{"compound": "Mg₃SnSe₂Te₂", "space_group": "R3m", "system": "(112̄0) biaxial strain, ε = +1.2%", "method": "r²SCAN", "V/N [Å3/atom]": 25}
{"compound": "Pb₄Ga₄GeS₁₂", "space_group": "P4̄2₁c", "system": "(001) biaxial strain, ε = +1.2%", "method": "HSE", "V/N [Å3/atom]": 25, "measured": "unstrained Pb4Ga4GeS12 (P-421c): volume = 23.43 Å³/atom (293 K, diffraction)"}
{"compound": "V₄CoNi₃Si₄", "space_group": "Pmm2", "system": "at 8 gigapascals", "method": "GGA-PBEsol", "V/N [Å3/atom]": 13}
{"compound": "Y3Rh2PtIn3", "space_group": "P-62m", "method": "PET-OMat-S (machine-learned potential)", "V/N [Å3/atom]": 22}
{"compound": "Mg3ZnS4", "space_group": "P-43m", "method": "r²SCAN", "V/N [Å3/atom]": 22}
{"compound": "Pd5AuIn4", "space_group": "P4/mmm", "system": "+2% biaxial strain in the (100) plane", "method": "GGA-PBEsol", "V/N [Å3/atom]": 17}
{"compound": "ZrTiNbSb", "space_group": "I4/mmm", "method": "GGA-PBEsol", "V/N [Å3/atom]": 19}
{"compound": "C₂HCl₅", "space_group": "Pnma", "system": "at 0.5 gigapascals", "method": "r²SCAN+D4", "V/N [Å3/atom]": 20}